Ag2 Cl6 Ga2 Hg3 S2 (#2) by HSEsol => net magnetic moment μ 0.00 μB/atom
Al1 Ga1 Os2 Ru1 Si3 (#2) by r2SCAN => computed band gap 0.42 eV
Al8 Ge1 Sc3 (#47) by r2SCAN => shear modulus G 62 GPa, Young's modulus 152 GPa
Nb3O5F4 (C2/m) by r2SCAN+rVV10 => volume per atom 15.3 Å^3/atom
C2 Pr2 Re1 (#62) by r2SCAN => formation energy -0.36 eV per atom
LiAg4Au4 (I4/mmm) by r2SCAN => formation energy -0.18 eV per atom
CaLaAgSe2S (Pnma), (101) surface by r2SCAN => E$_{surf}$ 0.53 J/m2
FeSi-type MnSi by r2SCAN, at 300 K with vibrations => r2SCAN volume at 300 K including vibrational effects 11.96 Å^3/atom; vs measured: volume 11.82 Å³/atom (diffraction)